{"compound": "Hf3NbN4", "space_group": "C2/m", "system": "+2.4% biaxial strain in the (010) plane", "method": "PET-OMat-S (machine-learned potential)", "average volume per atom [Å³/atom]": 11.9}
{"compound": "RbFeF4 (rubidium iron tetrafluoride)", "space_group": "No. 123", "system": "(001) in-plane biaxial strain of +2%", "method": "PBEsol", "average volume per atom [Å³/atom]": 16.6, "lab value": "unstrained RbFeF4 (Pbcm): volume = 15.30 Å³/atom (diffraction)"}
{"compound": "HfTiS4", "space_group": "P-4m2", "method": "MACE-MPA-0 (machine-learned potential)", "average volume per atom [Å³/atom]": 19.2}
{"compound": "wurtzite aluminium antimonide", "system": "optimized starting from the Cmc2_1 phase", "method": "SevenNet-0 (machine-learned potential)", "average volume per atom [Å³/atom]": 30.3, "lab value": "AlSb (F-43m): volume = 28.86 Å³/atom (diffraction)"}
{"compound": "PbCl2-type tin dichloride", "method": "vdW-DF", "average volume per atom [Å³/atom]": 29.1, "lab value": "volume = 26.49 Å³/atom (diffraction)"}
{"compound": "Ti2NbCAs2", "space_group": "No. 156", "method": "SevenNet-l3i5 (machine-learned potential)", "average volume per atom [Å³/atom]": 15.1}
{"compound": "YNi2P2C", "space_group": "No. 139", "method": "PBE", "average volume per atom [Å³/atom]": 13.5}
{"compound": "GeSi3", "space_group": "No. 10", "method": "CHGNet 0.3.0 (machine-learned potential)", "average volume per atom [Å³/atom]": 21.3}